crystal, space group, functional, remark, volume [Å^3/atom], expt.
Ni3Sn-type Al3La, -, LAK, -, 22.9, -
Tl6SeI4, P4/mnc, RPBE, it relaxed far from the starting structure, 50.5, volume 37.04 Å³/atom (diffraction)